Calculated properties

Calculations on AlGeP in P3m1 with PBEsol yield a hole mass (harmonic mean over directions) of 0.160 m_e, a shear modulus (Hill average) of 46.90 GPa, a Young's modulus (Hill average) of 117.6 GPa, an elastic constant C11 of 151.6 GPa and an elastic constant C12 of 48.80 GPa.

With HSE06, we obtain for InSnCrCl6 in P3 (+3% shear strain between [1-100] and [11-20]) a computed band gap of 2.73 eV.

Calculations on Co5Ni7 in C2/m with PBEsol+DMFT yield a computed band gap of 0.00 eV.

Calculations on TiW<sub>2</sub>Al<sub>5</sub> in P4/mmm with TASK yield a reflectance at 589 nm of 50.76 %, a refractive index at 589 nm of 4.121, an extinction coefficient at 589 nm of 2.693, a refractive index at 193 nm of 1.910 and an extinction coefficient at 193 nm of 2.050.

Calculations on CaCoS<sub>2</sub>O<sub>8</sub> in C2/m with HSE06 yield a net moment of 0.25 μB per atom.

With optPBE-vdW, we obtain for MgSc<sub>2</sub>Se<sub>4</sub> in I-4 a hole mass (harmonic mean over directions) of 3.429 m_e, a shear modulus (Hill average) of 9.21 GPa, a Young's modulus (Hill average) of 24.57 GPa, an elastic constant C11 of 30.41 GPa and an elastic constant C12 of 21.06 GPa.

Calculations on Sr<sub>4</sub>CaCu in P4/mmm with HSE06 yield a shear modulus (Hill average) of 4.18 GPa, a Young's modulus (Hill average) of 11.44 GPa, an elastic constant C11 of 31.80 GPa, an elastic constant C12 of 2.22 GPa, an elastic constant C13 of 11.42 GPa and an elastic constant C33 of 18.07 GPa.

Calculations on WCo<sub>2</sub>Al<sub>3</sub> in P4/mmm with PBEsol yield a volume of 12.5 Å³ per atom.

Calculations on AuCd<sub>2</sub>AlTe<sub>4</sub> in I-42m with AM05 yield a mean electron mass of 0.05 electron masses.

With HSE06, we obtain for MgZn<sub>5</sub>S<sub>6</sub> in C222 a mean electron mass of 0.21 electron masses.

With HSE06+D3(BJ), we obtain for V<sub>2</sub>O<sub>5</sub> in P-1 (remark: doubtful) a hole mass (harmonic mean over directions) of 2.503 m_e.

Calculations on LiH4PCO3 in P21/c (-1.2% uniaxial strain along [010]) with r2SCAN+D3(BJ) yield a lattice constant a of 9.205 Å, a lattice constant b of 4.507 Å, a lattice constant c of 9.314 Å, a density of 1.766 g/cm³, a mean distance to the nearest neighbour of 1.280 Å and a shortest distance from H to its first shell of neighbours of 1.001 Å. Experimentally, LiH4PCO3 (P21/c) has a = 9.267, b = 4.604, c = 9.384 Å (single crystal, 85 K, single-crystal X-ray diffraction, on the paper's own axes).

Calculations on Cr<sub>2</sub>MoVN<sub>4</sub> in P-6m2 (under biaxial strain of -2.25% in the (0001) plane, other dimensions fixed) with r2SCAN yield a density of states within about 0.2 eV of the Fermi level of 0.435 states/eV per atom, an energy relative to the unstrained cell of 23.57 meV/atom and a mean in-plane stress, positive in tension of -20.50 GPa.

Calculations on CuPtNi2Al2 in Amm2 with HSE06 (remark: doubtful: it includes the strain energy of another functional's geometry) yield an energy of formation of -0.55 eV per atom.

Calculations on SrCaNb<sub>2</sub>O<sub>6</sub> in Pmn2<sub>1</sub> ([010] axis strained uniaxially by +0.75%) with WC yield a density of states within about 0.4 eV of the Fermi level of 0.298 states/eV per atom.

With vdW-DF3-opt1, we obtain for ZrGa2-type TiAl<sub>2</sub> (remark: doubtful: it includes the strain energy of another functional's geometry) an energy of formation of -0.45 eV per atom.

With rev-vdW-DF2, we obtain for AsOFCl<sub>2</sub> in P2<sub>1</sub>/c (external pressure of 1 GPa) (remark: doubtful) a hole mass (harmonic mean over directions) of 5.205 m_e.

Calculations on Ne in Fm-3m with LDA+SOC (remark: doubtful: the result may owe much to the strain of another method's geometry) yield a hole mass (harmonic mean over directions) of 5.368 m_e.

With r2SCAN+D4, we obtain for LuAu2 in P6/mmm (+3.6% uniaxial strain along [0001]) a density of states within about 0.2 eV of the Fermi level of 0.536 states/eV per atom, a mean Fermi velocity of 6.366 10⁵ m/s and a uniaxial stress, positive in tension of 3.284 GPa.

With PBEsol+SOC, we obtain for SrMnSi in P4/nmm a density of states within about 0.2 eV of the Fermi level of 0.690 states/eV per atom, a largest spin moment on one atom of 2.098 μB and a largest orbital moment on one atom, in size of 0.029 μB.

Calculations on Co<sub>5</sub>AuAgIn<sub>5</sub> in Cm with PBEsol yield a mean distance from the Co site to its 10 nearest neighbours of 2.628 Å.

Calculations on RbTaCl<sub>6</sub> in C2/m with vdW-DF-C09 yield a hole mass (harmonic mean over directions) of 1.508 m_e.

With HSE06, we obtain for Mn4FeRu3Ni4Ga4 in P-43m a net moment of 1.26 μB per atom.

Calculations on C5H3Cl2HgI2As in C2/c with r2SCAN+D3(BJ) yield a mean distance from the As site to its 2 nearest neighbours of 1.842 Å.